Computed values

Compound	Space group	Case	Functional	Remark	Result	experimental value
MoTiN₂	P4/mmm	-	rev-vdW-DF2	-	incompressibility 310 GPa	-
Bi2SbTe2S	P-3m1	-	MACE-MPA-0 (machine-learned potential)	-	lowest ω_opt(Γ) (< 0 if imaginary) 38.50 cm-1	-
gamma-cobalt orthosilicate	-	under biaxial strain of +1% in the (001) plane	DFT-PBE	-	D_calc 5.085 g/cm^3; mean nearest-neighbour (NN) spacing 1.786 Å; shortest Si nearest-neighbour distance 1.666 Å; maximum first-shell Si–neighbour separation r_max 1.666 Å; strain along the (001) plane normal -0.930 %	unstrained Co2SiO4 (spinel, Fd-3m): density 5.174 g/cm³ (from X-ray cell)
HgZnSiTe₄	I-4	-	PET-OMAD-S (machine-learned potential)	-	formation energy per atom -0.15 eV atom⁻¹	-
tantalum disulfide	-	two-dimensional structure, biaxial strain ε∥ = +2%	DFT-PBE	-	E_vac − EF 5.96 eV	-
W₃ZrSe₈	Pmm2	-	DFT-r2SCAN	-	density of states within about 0.4 eV of the Fermi energy 0.263 states/eV per atom	-
Fe₄Co₂PtNi	Amm2	-	DFT-PBE	doubtful: it includes the strain energy of another functional's geometry	formation energy per atom -0.03 eV atom⁻¹	-
Ti₂TaWRu₄	P4/mmm	-	PET-OMat-S (machine-learned potential)	-	GH 41.69 GPa; Hill-averaged Young's modulus 118.0 GPa; elastic stiffness coefficient c11 323.3 GPa; elastic stiffness coefficient c12 152.6 GPa; elastic stiffness coefficient c13 211.3 GPa; elastic stiffness coefficient c33 301.1 GPa	-
GaAlAsSb	R3m	under biaxial strain of -1% in the (0001) plane	PET-OMat-S (machine-learned potential)	without LO-TO splitting	maximum zone-center phonon frequency (no LO-TO splitting) 348 cm-1	-
SnPtSe₄	P-3m1	-	DFT-PBE	-	density of states within about 0.2 eV of the Fermi energy 0.161 states/eV per atom	-
Li₆MnCl₈	Fm-3m	-	DFT-r2SCAN	-	calculated energy band gap 3.46 eV	-
AlB₃Sb₄	P-6m2	-	PBE+D3(BJ)	-	D_calc 4.689 g/cm^3; mean nearest-neighbour (NN) spacing 2.290 Å; unit-cell edge length a 3.950 Å; lattice constant c 14.32 Å; ⟨d⟩ from the Sb site to its 3 NNs 2.290 Å	-
Zn₂GeSiN₄	Pc	+2.25% biaxial strain parallel to (001), zero out-of-plane strain	PBE+D3	-	hole conductivity effective mass (directional harmonic mean) 1.101 m_e	-
NiCu₂Zn	P4/mmm	under biaxial strain of +1% in the (001) plane	DFT-PBEsol	-	unit-cell edge length a 3.578 Å; lattice constant c 3.602 Å; D_calc 9.047 g/cm^3; mean nearest-neighbour (NN) spacing 2.530 Å; shortest Cu nearest-neighbour distance 2.530 Å; maximum first-shell Cu–neighbour separation r_max 2.538 Å	unstrained NiCu2Zn (P4/mmm): a = 3.635, c = 3.635 Å
AuCuSn₂	R-3	-	PW91	-	incompressibility 74 GPa	-
Cs4HFBr2	Cmmm	-2.4% biaxial strain in the (010) plane	DFT-PBE	-	volume per atom 37.1 Å^3/atom	-
BaCu₂S₂	I4/mmm	-	rSCAN	-	volume per atom 19.2 Å^3/atom	BaCu2S2 (Pnma): volume 19.67 Å³/atom (diffraction)
YSc₂InN₄	I-4m2	-	SevenNet-l3i5 (machine-learned potential)	without LO-TO splitting	maximum zone-center phonon frequency (no LO-TO splitting) 503 cm-1	-
zinc oxide	F-43m	ε = +3% along [111], all other strain components zero	HSE06@PBE	-	calculated lowest direct band-gap energy E_dir 2.336 eV	unstrained ZnO (zinc blende, F-43m): band gap 3.27 eV
NbMoIr₆	P-6m2	P = 2.5 GPa	DFT-PBEsol	-	unit-cell edge length a 5.489 Å; lattice constant c 4.393 Å; D_calc 19.44 g/cm^3; mean nearest-neighbour (NN) spacing 2.703 Å; ⟨d⟩ from the Ir site to its 12 NNs 2.725 Å	-
Bi₂TiAlO₆	P4/mmm	-	PET-OMat-S (machine-learned potential)	-	volume per atom 11.8 Å^3/atom	-
SrPbTi2O6	P4/mmm	-1% biaxial strain in the (001) plane	DFT-r2SCAN	-	volume per atom 12.0 Å^3/atom	-
cubic perovskite barium ruthenate	-	under uniaxial strain of +1% in the [111] direction	DFT-PBEsol	-	calculated energy band gap 0.00 eV	-
InSc₂BN₄	Cm	under biaxial strain of -0.75% in the (010) plane	DFT-PBEsol	-	conduction-band effective mass 0.19 m_e	-